Simulation summary

Formula, Space group, System, Theory, Remark, Result, experiment
hexagonal Cu6GaBi, "P-6m2, no. 187", "+1% biaxial strain in the (0001) plane, other dimensions held", DFT (PBE), doubtful, energy relative to the unstrained structure 1.309 meV atom⁻¹, -
W2MoSi6, C222, "-1.5% uniaxial strain along [001], other dimensions held", MACE-MPA-0 (machine-learned potential), without LO-TO splitting, highest phonon wavenumber at q = 0 (without LO–TO splitting) 458 1/cm, -
WC-type TaC, "P-6m2, no. 187", -, DFT (PBEsol), -, volume 11.3 Å³ per atom, TaC (Fm-3m): volume = 11.04 Å³/atom (diffraction)
tetragonal NbWCr2N2, "P4/nmm, no. 129", -1.5% biaxial strain in the (100) plane, DFT (PBE), -, volume 10.8 Å³ per atom, -
monoclinic Zr3SnO8, "C2/m, no. 12", -, DFT (PBEsol), -, calculated Eg 2.51 eV, -
Ti4W3IrSi8, Pm, "+3% uniaxial strain along [010], other dimensions held", PET-MAD-S 1.6 (machine-learned potential), doubtful: it relaxed to a cell whose proportions differ from the given one's by over 8%, energy relative to the unstrained structure 8.199 meV atom⁻¹; axial stress under uniaxial loading (tensile positive) 5.824 GPa, -
InAl5P6, P3m1, -, HSE06@PBE, -, calculated Eg^dir 2.482 eV, -
MgZn2S2Te, Imm2, -, MACE-MPA-0 (machine-learned potential), -, VRH shear modulus G 19.03 GPa; E_Hill 50.73 GPa; Poisson's ratio (Voigt–Reuss–Hill average) 0.333; longitudinal wave velocity of the polycrystalline aggregate 4.388 km s⁻¹; transverse wave speed cT in a polycrystalline solid 2.195 km s⁻¹; elastic Debye temperature θD 253.1 K, -
Mg5S4Se, I4/mmm, -, DFT-LDA, -, elastic Debye temperature θD 535.5 K, -
monoclinic MgZn4O5, "Cm, no. 8", -2% biaxial strain in the (100) plane, rigid-ion Morse (force field), -, energy relative to the unstrained structure 5.063 meV atom⁻¹; average in-plane stress (tensile positive) -3.416 GPa, -
SnSi4C5, P3m1, +3% uniaxial strain along [11-20], rSCAN, -, directional harmonic mean hole mass ⟨1/mh*⟩⁻¹ 0.594 m_0, -
orthorhombic BaSrHfZrO6, "Pmmm, no. 47", -, vdW-DF2, -, volume 15.4 Å³ per atom, -
Mg4SnSiO8, P3m1, -, SevenNet-l3i5 (machine-learned potential), -, compression modulus 101 GPa, -
Re2SSe3, -, sheet, r2SCAN+rVV10, doubtful, electron work function 4.59 eV, -
VNbO4, P-421m, no spin, PBE+U, -, calculated Eg 0.30 eV, -
tetragonal SiGe, "I-4m2, no. 119", -, GFN1-xTB (tight binding), -, volume 17.9 Å³ per atom, -
orthorhombic ZrTi3O8, "Cmmm, no. 65", -, r2SCAN meta-GGA, -, E_form -3.39 eV atom⁻¹, -
21R-SiC, -, +0.75% uniaxial strain along [0001], EDIP (force field), -, energy relative to the unstrained structure 0.743 meV atom⁻¹; axial stress under uniaxial loading (tensile positive) 3.056 GPa, -
cubic SrTiO3, -, +1.5% shear strain between [110] and [001], CHGNet 0.3.0 (machine-learned potential), -, energy relative to the unstrained structure 0.733 meV atom⁻¹; shear stress 1.296 GPa, -
tetragonal BaCaPd4Sb4, "I4/mmm, no. 139", -, r2SCAN meta-GGA, -, ρ 7.395 g/cm3; nearest-neighbor distance averaged over all atoms 2.869 Å; cell parameter a 6.332 Å; c lattice constant 12.21 Å; mean Sb-site bond distance (CN = 6) 2.822 Å, -
orthorhombic Ta2NS, "Amm2, no. 38", -, DFT (PBEsol), -, N(E) within ~0.4 eV of EF 0.436 states/eV per atom, -
hexagonal Ga2TeS, "P-6m2, no. 187", -, PBE+D3(BJ), without LO-TO splitting, highest phonon wavenumber at q = 0 (without LO–TO splitting) 308 1/cm, -
orthorhombic ZrTi7N4, "Amm2, no. 38", -1% uniaxial strain along [001], PET-MAD-S 1.6 (machine-learned potential), without LO-TO splitting, highest phonon wavenumber at q = 0 (without LO–TO splitting) 650 1/cm, -
Hf2CN, R-3m, +0.5% biaxial strain in the (0001) plane, DFT (PBEsol), -, strain perpendicular to the (0001) plane -0.304 %, -
rhombohedral InSbSe3, "R3m, no. 160", at 8 GPa, r2SCAN meta-GGA, -, N(E) within ~0.2 eV of EF 0.338 states/eV per atom, -
Sn4SiGe3, Cm, +1.5% biaxial strain in the (001) plane, DFT (PBEsol), -, calculated Eg 0.00 eV, -
Mg3SeTe2, P3m1, -0.5% biaxial strain in the (0001) plane, DFT (PBEsol), -, energy relative to the unstrained structure 0.340 meV atom⁻¹; average in-plane stress (tensile positive) -0.340 GPa, -
NiCu, C2/m, -, EAM (force field), -, volume 11.3 Å³ per atom, -
Na4ReN2S, P4/mmm, -, DFT-LDA, -, N(E) within ~0.2 eV of EF 0.190 states/eV per atom, -
monoclinic HfTiO4, "Pc, no. 7", -, r2SCAN meta-GGA, -, volume 10.8 Å³ per atom, -
trigonal InAl5N6, "P3m1, no. 156", -, r2SCAN meta-GGA, doubtful: it includes the strain energy of another functional's geometry, E_form -1.36 eV atom⁻¹, -
zinc-blende InP, F-43m, -, DFT-LDA, -, Poisson's ratio (Voigt–Reuss–Hill average) 0.295; Vickers hardness (empirical model) 5.121 GPa; longitudinal wave velocity of the polycrystalline aggregate 4.885 km s⁻¹; transverse wave speed cT in a polycrystalline solid 2.636 km s⁻¹; elastic Debye temperature θD 300.4 K, "Poisson's ratio = 0.369 (zincblende, 300 K, stress and strain within {111} plane; derived from measured elastic constants, ultrasonic wave velocity), microindentation hardness = 430 kgf/mm² (zinc blende, 20 g load, PMT-3 microhardness tester), longitudinal speed of sound = 5.13 km/s, transverse speed of sound = 3.103 km/s (zincblende, 300 K, one of two shear modes), Debye temperature = 321 K (zincblende, 0 K)"